Q: What does DFT-PBE give for NbTi3O8 in C222, No. 21?
A: The net spin moment is 0.03 Bohr magnetons per atom.

Q: What does DFT-PBEsol give for Pb2TiSnO6 in Pmm2 (+1.2% biaxial strain in the (001) plane)?
A: The volume per atom is 13.3 A^3/atom.

Task: estimate the DFT-PBEsol result for LiNiO2 in P4/mmm, No. 123.
Answer: heat of formation -1.22 eV per atom
Experimentally, LiNiO2 (R-3m) has a formation enthalpy of -593.2 kJ/mol (powder, 298 K, high-temperature oxide melt drop solution calorimetry).

Task: estimate the RPBE result for Pt3Pd3GeSi2 in P-62m, No. 189 ((0001) plane strained biaxially by +3.6%).
Answer: density of states within about 0.2 eV of the Fermi energy 0.187 states/eV per atom

Task: estimate the DFT (r2SCAN) result for MgCd3S2Se2 in Cm, No. 8 ((001) plane strained biaxially by -3%).
Answer: directionally averaged hole effective mass (harmonic mean) 0.348 m₀

Q: What does DFT-PBEsol give for RbLiTa2O6 in R32 (at 10 GPa)?
A: The unit-cell edge length a is 5.418 Å, the unit-cell parameter c is 13.66 Å, the calculated density is 7.893 g/cc, the ⟨dNN⟩ is 2.050 Å, the smallest first-neighbour distance of rubidium is 2.575 Å and the longest Rb–X distance (X = first-shell neighbor) is 2.843 Å.

Q: What does DFT (r2SCAN) give for a 2D form of TlI (+4.5% equibiaxial in-plane strain)?
A: The theoretical Eg is 3.37 eV.

Q: What does DFT-PBE give for Sr2PdO3 in Immm, No. 71 ((001) plane strained biaxially by +2.4%)?
A: The wavenumber of the lowest-lying optical phonon at the Brillouin zone centre (negative if imaginary) is -96.55 cm^-1.